Computed values

crystal & space group & functional & V/N [Å^3/atom] & experiment \\
\hline
cubic ZnS & - & r²SCAN0 & 20 & volume 19.84 Å³/atom (diffraction) \\
orthorhombic Sb$_2$Se$_3$ & Pnma, orthorhombic & optB86b-vdW & 27 & volume 26.92 Å³/atom (diffraction) \\